First-principles data

Calculations on CoNiAgAl3 (I4/mmm) (I4/mmm order with 80% unlike pairs) with DFT-r2SCAN yield a formation energy per atom of -0.39 eV per atom.

With LAK, we obtain for tetragonal Cu2 Ni5 V1 (I4/mmm, no. 139) (remark: doubtful: it includes the strain energy of another functional's geometry) a formation energy per atom of 0.00 eV per atom.

Calculations on Ru2As3P (Pm) with DFT-r2SCAN yield a formation energy per atom of -0.51 eV per atom.

Calculations on Sr2ZnF6 (I4/mmm) with DFT-HSE06 yield a formation energy per atom of -3.46 eV per atom.

Calculations on tetragonal Co1 Fe1 Pt2 (P4/mmm, no. 123) with DFT-PBEsol yield a formation energy per atom of -0.17 eV per atom.

With DFT-r2SCAN, we obtain for hexagonal Cu1 La3 S7 Sn1 (P63, no. 173) a formation energy per atom of -1.82 eV per atom.

With DFT (LDA), we obtain for Re5Fe (Cmmm) (remark: doubtful: it includes the strain energy of another functional's geometry) a formation energy per atom of 0.09 eV per atom.

With BLYP, we obtain for rhombohedral ordered Ga0.6In0.4 (R-3m, no. 166) (remark: doubtful: it includes the strain energy of another functional's geometry) a formation energy per atom of 0.14 eV per atom.

Calculations on monoclinic Cs3 Nb2 S11 (C2/c, no. 15) with DFT-r2SCAN (remark: doubtful: it includes the strain energy of another functional's geometry) yield a formation energy per atom of -1.05 eV per atom.

Calculations on tetragonal Al5 Nb1 Ni1 Ru5 (I-4m2, no. 119) with SevenNet-l3i5 (machine-learned potential) yield a formation energy per atom of -0.68 eV per atom.

Calculations on tetragonal Ge1 Sb1 Ta1 (P4/nmm, no. 129) with DFT (LDA) (remark: doubtful: it includes the strain energy of another functional's geometry) yield a formation energy per atom of -0.27 eV per atom.

With MACE-MPA-0 (machine-learned potential), we obtain for orthorhombic ordered In0.25Ga0.75As0.25Sb0.75 (Amm2, no. 38) a formation energy per atom of -0.18 eV per atom.

Calculations on TaTi5O12 (C2/m) with BEEF-vdW (remark: doubtful: it includes the strain energy of another functional's geometry) yield a formation energy per atom of -3.02 eV per atom.

With DFT-PBEsol, we obtain for Ca3Au2Zn2Sb4 (P-3m1) a formation energy per atom of -0.64 eV per atom.

In experiments on O4 Sr1 W1 (I41/a), the formation enthalpy is -1639 kJ/mol (298 K, Barin's thermochemical tables). With DFT-r2SCAN, we obtain for tetragonal O4 Sr1 W1 (I41/amd, no. 141) a formation energy per atom of -2.84 eV per atom.

With DFT-PBEsol, we obtain for Nb2TaW6 (C2/m) a formation energy per atom of -0.07 eV per atom.

Calculations on Tl2Ag2SeS (I-4m2) with DFT-PBEsol yield a formation energy per atom of -0.20 eV per atom.

With MACE-MPA-0 (machine-learned potential), we obtain for monoclinic ordered AgBSTe0.5Se0.5 (C2, no. 5) (remark: doubtful: it relaxed to a cell whose proportions differ from the given one's by over 8%) a formation energy per atom of -0.06 eV per atom.

With DFT-HSE06, we obtain for Ca2LaIr (Cmcm) a formation energy per atom of -0.42 eV per atom.

With RPA@r2SCAN, we obtain for 1T-NbSe2 (P-3m1, no. 164) a formation energy per atom of -0.90 eV per atom.

Calculations on La3Mg4Lu (P4/mmm) with DFT-PBEsol yield a formation energy per atom of -0.07 eV per atom.

With DFT (LDA), we obtain for tetragonal Cr1 Fe3 Hf4 (P4/mmm, no. 123) (remark: doubtful: it includes the strain energy of another functional's geometry) a formation energy per atom of -0.28 eV per atom.

When Pb1 S1 (cubic, Fm-3m) is measured, the formation enthalpy is -98.3 kJ/mol (298 K). With AM05, we obtain for tetragonal Pb1 S1 (I4/mmm, no. 139) a formation energy per atom of -0.52 eV per atom.

Calculations on orthorhombic ordered W0.5Mo0.5Pt (Cmmm, no. 65) with RPA@r2SCAN yield a formation energy per atom of -0.25 eV per atom.

With mBEEF, we obtain for cubic Al1 Cu1 Sc1 Zn1 (F-43m, no. 216) a formation energy per atom of -0.43 eV per atom.

With DFT (LDA), we obtain for tetragonal Ge1 Ni2 Pt1 (I-4m2, no. 119) (remark: doubtful: it includes the strain energy of another functional's geometry) a formation energy per atom of -0.26 eV per atom.

With DFT-PBEsol, we obtain for orthorhombic Pd4 V5 W3 (Imm2, no. 44) a formation energy per atom of -0.13 eV per atom.

Calculations on tetragonal Al2 As1 Ga1 P2 (I4mm, no. 107) with PET-OMAD-S (machine-learned potential) yield a formation energy per atom of -0.22 eV per atom.

Calculations on tetragonal Cs3 Fe1 Se4 (I4/mmm, no. 139) with DFT-HSE06 (remark: not the ground state) yield a formation energy per atom of -0.75 eV per atom.

With DFT-HSE06, we obtain for orthorhombic Al2 Ir1 Rh3 W2 (Cmmm, no. 65) (remark: doubtful: it includes the strain energy of another functional's geometry) a formation energy per atom of -0.77 eV per atom.

Calculations on TiNi2B4 (Immm) with RPA@r2SCAN (remark: doubtful: it includes the strain energy of another functional's geometry) yield a formation energy per atom of -0.50 eV per atom.

Calculations on orthorhombic Al1 F8 Nb1 (Amm2, no. 38) with N12 (remark: doubtful: it includes the strain energy of another functional's geometry) yield a formation energy per atom of -3.23 eV per atom.